Calculated properties

tetragonal intermetallic SrAl4 (I4/mmm) by PET-MAD-S 1.6 (machine-learned potential) (remark: without LO-TO splitting) → highest phonon wavenumber at q = 0 (without LO–TO splitting) 356 cm^-1
orthorhombic VGeO4 (Cmmm) by SevenNet-l3i5 (machine-learned potential) (remark: without LO-TO splitting) → highest phonon wavenumber at q = 0 (without LO–TO splitting) 737 cm^-1
orthorhombic intermetallic Fe2PdNi (Pmm2) by PET-OMat-S (machine-learned potential) (remark: without LO-TO splitting) → highest phonon wavenumber at q = 0 (without LO–TO splitting) 257 cm^-1
orthorhombic zirconium titanium silicide (ZrTi3Si4) (Cmc21) by MACE-MPA-0 (machine-learned potential) (remark: without LO-TO splitting) → highest phonon wavenumber at q = 0 (without LO–TO splitting) 438 cm^-1
beta-GaS (P63/mmc), ε_biax = +3% in the (0001) plane, all other strains zero by PET-MAD-S 1.6+D3(BJ) (machine-learned potential) (remark: without LO-TO splitting) → highest phonon wavenumber at q = 0 (without LO–TO splitting) 347 cm^-1; vs lab value: unstrained GaS (β, P63/mmc): highest zone-centre phonon = 360.7 cm⁻¹ (298 K, A1g mode, Raman)
monoclinic tantalum titanium ruthenium oxide (Ta2TiRuO8) (P2/m) by SevenNet-l3i5 (machine-learned potential) (remark: without LO-TO splitting) → highest phonon wavenumber at q = 0 (without LO–TO splitting) 716 cm^-1
tetragonal B2TaNbO8 (I-4m2) by MACE-MPA-0 (machine-learned potential) (remark: without LO-TO splitting) → highest phonon wavenumber at q = 0 (without LO–TO splitting) 940 cm^-1
tetragonal scandium bismuth aluminum oxide (ScBiAl2O6) (I-42m) by MACE-MPA-0 (machine-learned potential) (remark: without LO-TO splitting) → highest phonon wavenumber at q = 0 (without LO–TO splitting) 751 cm^-1
Ca3CTe (Pm-3m) by TPSS (remark: without LO-TO splitting) → highest phonon wavenumber at q = 0 (without LO–TO splitting) 347 cm^-1
trigonal ZnSiCS (P3m1), keeping the CdSiCS lattice by DFT-PBEsol (remark: without LO-TO splitting) → highest phonon wavenumber at q = 0 (without LO–TO splitting) 639 cm^-1
orthorhombic strontium lead titanium oxide (SrPbTi2O6) (Pmm2), ε_biax = +2.4% in the (100) plane, all other strains zero by DFT-PBEsol (remark: without LO-TO splitting) → highest phonon wavenumber at q = 0 (without LO–TO splitting) 654 cm^-1
IrNi2Si6 (P-3m1) by PET-OMat-S (machine-learned potential) (remark: without LO-TO splitting) → highest phonon wavenumber at q = 0 (without LO–TO splitting) 372 cm^-1
orthorhombic tin hafnium titanium oxide (Sn2HfTiO6) (Amm2) by DFT-PBEsol (remark: without LO-TO splitting) → highest phonon wavenumber at q = 0 (without LO–TO splitting) 730 cm^-1
Pb2HfTiO6 (Pmm2), -0.5% biaxial strain in the (001) plane by DFT-PBEsol (remark: without LO-TO splitting) → highest phonon wavenumber at q = 0 (without LO–TO splitting) 730 cm^-1
GaAlAsSb (R3m) by DFT-PBE (remark: without LO-TO splitting) → highest phonon wavenumber at q = 0 (without LO–TO splitting) 339 cm^-1
trigonal TaSi7C8 (P3m1) by PET-OMat-S (machine-learned potential) (remark: without LO-TO splitting) → highest phonon wavenumber at q = 0 (without LO–TO splitting) 885 cm^-1
Ge3Si (P3m1), -1% uniaxial strain along [0001] by GFN1-xTB (tight binding) (remark: without LO-TO splitting) → highest phonon wavenumber at q = 0 (without LO–TO splitting) 325 cm^-1
orthorhombic GaAlPSb (Pmm2) by PW91 (remark: without LO-TO splitting) → highest phonon wavenumber at q = 0 (without LO–TO splitting) 383 cm^-1
rock-salt LaS (Fm-3m) by PET-MAD-S 1.6 (machine-learned potential) (remark: without LO-TO splitting) → highest phonon wavenumber at q = 0 (without LO–TO splitting) 236 cm^-1
tetragonal intermetallic ZrPdPb2 (P4/nmm) by PET-MAD-S 1.6 (machine-learned potential) (remark: without LO-TO splitting) → highest phonon wavenumber at q = 0 (without LO–TO splitting) 146 cm^-1
zinc-blende GaAs (F-43m) by PBE+D3(BJ) (remark: without LO-TO splitting) → highest phonon wavenumber at q = 0 (without LO–TO splitting) 269 cm^-1; vs lab value: highest zone-centre phonon = 269.1 cm⁻¹ (polycrystal, 295 K, micro-Raman)
tetragonal intermetallic TiAu2 (I4/mmm), biaxially strained by -0.8% in the (001) plane by MACE-MPA-0 (machine-learned potential) (remark: without LO-TO splitting) → highest phonon wavenumber at q = 0 (without LO–TO splitting) 203 cm^-1
MoS2, sheet, +4% biaxial strain in its plane by LAK (remark: doubtful: the differences between the cells may be largely numerical noise or rounding; without LO-TO splitting) → highest phonon wavenumber at q = 0 (without LO–TO splitting) 449 cm^-1
Zr3S2Se4 (C2/m), on the lattice of Sn3S2Se4 by PBE+D3(BJ) (remark: without LO-TO splitting) → highest phonon wavenumber at q = 0 (without LO–TO splitting) 289 cm^-1